Simulation summary

Calculations on PrB6 (space group Pm-3m) with r²SCAN+rVV10 yield a volume of 10.0 Å³ per atom. Measurements on PrB6 (Pm-3m) find a volume of 10.00 Å³/atom (diffraction).
Calculations on Cu6CTe (space group P-6m2) with LDA yield a volume of 13.1 Å³ per atom.
With PBEsol, we obtain for Sn2PbSi (space group Pmm2) a volume of 32.0 Å³ per atom.
Calculations on face-centered cubic Mg with PBE yield a volume of 23.0 Å³ per atom. In the lab, Mg (P63/mmc) shows a volume of 23.24 Å³/atom (diffraction).
Calculations on Sn2GeSiO8 (space group Cmmm) (+1.5% biaxial strain in the (001) plane) with rigid-ion Morse (force field) yield a volume of 10.6 Å³ per atom.
With PBE+D3(BJ), we obtain for WSTe (space group R3m) (+0.5% biaxial strain in the (0001) plane) a volume of 20.7 Å³ per atom.
Calculations on RuCuAl (space group P3m1) (at 9 GPa) with PBEsol yield a volume of 12.6 Å³ per atom.
Calculations on BiSbTe2 (space group P3m1) with MACE-MPA-0+D3(BJ) (machine-learned potential) yield a volume of 32.7 Å³ per atom.
Calculations on HfZr4O10 (space group I4/m) (+0.5% biaxial strain in the (100) plane) with SevenNet-l3i5 (machine-learned potential) yield a volume of 11.4 Å³ per atom.
Calculations on TiWAl6 (space group C2/m) (+1.5% uniaxial strain along [010]) with PET-MAD-S 1.6 (machine-learned potential) yield a volume of 15.2 Å³ per atom.
Calculations on SbGaP2 (space group P3m1) (at 6 GPa) with PBE yield a volume of 23.3 Å³ per atom.
Calculations on In3P2As (space group C222) (+1% uniaxial strain along [010]) with GFN1-xTB (tight binding) yield a volume of 27.1 Å³ per atom.
With MACE-MPA-0 (machine-learned potential), we obtain for ScGaP2O8 (space group P-4) a volume of 18.0 Å³ per atom.
With PET-OMAD-S (machine-learned potential), we obtain for BaAlGe (space group P-6m2) (+0.75% biaxial strain in the (0001) plane) a volume of 27.8 Å³ per atom.
Calculations on Pd2Ni2GeSi3 (space group Pm) (+2% biaxial strain in the (001) plane) with PBEsol yield a volume of 13.8 Å³ per atom.
With PBE, we obtain for Hg2ZnTe3 (space group C2) a volume of 31.8 Å³ per atom.
Calculations on SnSSe (space group C2/m) (+1% uniaxial strain along [010]) with PET-OMat-S+D3(BJ) (machine-learned potential) yield a volume of 24.4 Å³ per atom.
With PET-OMat-S (machine-learned potential), we obtain for MgCoO2 (space group Pmc2_1) (remark: not the ground state) a volume of 12.3 Å³ per atom.
With MACE-MPA-0 (machine-learned potential), we obtain for Sr2MnO4 (space group I4/mmm) a volume of 13.6 Å³ per atom. Experiment gives it a volume of 12.80 Å³/atom (diffraction).
Calculations on Pb3Hg2Te5 (space group C2/m) (-2.4% biaxial strain in the (100) plane) with PBEsol yield a volume of 30.1 Å³ per atom.
Calculations on NbWV2S8 (space group Imm2) with PBEsol yield a volume of 18.0 Å³ per atom.
Calculations on InB5N4As2 (space group Cm) with rev-vdW-DF2 (remark: doubtful: the cell's symmetry or starting geometry may have kept it from a lower structure) yield a volume of 13.7 Å³ per atom.
Calculations on Zn2SnGeO6 (space group R3) (-0.75% biaxial strain in the (10-10) plane) with rigid-ion Morse (force field) yield a volume of 10.1 Å³ per atom.
With PBE+D3(BJ), we obtain for ZrTiN2I2 (space group Pmm2) a volume of 22.2 Å³ per atom.
Calculations on SnGeTe2 (space group P4/mmm) with LDA yield a volume of 28.4 Å³ per atom.
Calculations on GaAlO3 (space group R3c) with PBE+D3(BJ) yield a volume of 9.2 Å³ per atom.
Calculations on zinc-blende HgO with LDA yield a volume of 17.0 Å³ per atom. When HgO (Imm2) is measured, the volume is 16.13 Å³/atom (diffraction).
Calculations on Cd3ZnS2Se2 (space group R3m) (+1.5% biaxial strain in the (11-20) plane) with PET-OMat-S (machine-learned potential) yield a volume of 26.9 Å³ per atom.
With r²SCAN, we obtain for Au2P3 (space group C2/m) (+4.5% uniaxial strain along [001]) a volume of 19.4 Å³ per atom. When unstrained Au2P3 (C2/m) is measured, the volume is 18.77 Å³/atom (diffraction).
Calculations on Pb2Sn4Se3Te3 (space group P2/m) (-1.2% biaxial strain in the (001) plane) with PBEsol yield a volume of 29.0 Å³ per atom.
Calculations on IrGe (space group Pnma) with r²SCAN yield a volume of 15.7 Å³ per atom. In the lab, IrGe (Pnma) shows a volume of 15.37 Å³/atom (diffraction).
Calculations on CuAu-ordered Ga2SbAs (space group P-4m2) (-1.6% biaxial strain in the (110) plane) with PBE yield a volume of 26.4 Å³ per atom.